Simulation summary

| Formula | Symmetry | System | Theory | Remark | Result | measured |
|---|---|---|---|---|---|---|
| In2Al2As3Sb | R3m | neutral In_Sb, 32-atom cell, chemical potentials of the pure elements | MACE-MPA-0+D3(BJ) (machine-learned potential) | - | defect formation energy 1.00 eV | - |
| body-centered cubic Nb | - | - | PBEsol | - | cell volume per atom 17.5 A^3/atom | volume = 17.98 Å³/atom (diffraction) |
| indium gallium aluminum antimonide (InGaAlSb3) | Pm | - | r²SCAN | - | m_h* (harmonic average over directions) 0.095 m₀ | - |
| Ni6As2P | P-6 | - | r²SCAN | doubtful: it includes the strain energy of another functional's geometry | ΔE_mix vs. P-62m Ni2P and P-62m Ni2As 3.869 meV/atom | - |
| lanthanum iron oxide (LaFeO3) | R-3c | - | r²SCAN | - | density of states within about 0.4 eV of the Fermi energy 0.333 states/eV per atom; spin polarization near the Fermi level -39.99 %; largest single-site spin moment (m_max) 3.541 μB | LaFeO3 (orthorhombic perovskite, Pnma): ordered moment = 4.6 μB (for Fe) |
| ordered CdS0.5Se0.5 | R3m | neutral Vac_Cd (next to 1 S and 3 Se), periodic cell with 28 atoms | PBEsol | doubtful | net spin magnetization integrated over the cell 0.487 μB; largest single-site spin moment (m_max) 0.045 μB | - |
| TiVCN | P4/mmm | - | r²SCAN | - | density of states within about 0.4 eV of the Fermi energy 0.517 states/eV per atom | - |
| diamond-cubic Ge | Fd-3m | - | GFN1-xTB (tight binding) | - | density of states within about 0.4 eV of the Fermi energy 0.062 states/eV per atom; G_H 32.85 GPa; E_VRH 85.13 GPa; second-order elastic constant C11 104.0 GPa; second-order elastic constant C12 52.20 GPa; second-order elastic constant C44 38.52 GPa | shear modulus = 54.8 GPa, Young's modulus = 130 GPa, C11 = 129 GPa (diamond), C12 = 48.23 GPa (single crystal, 298 K), C44 = 67.1 GPa (at room temperature, by ultrasonic waves, on a single crystal) |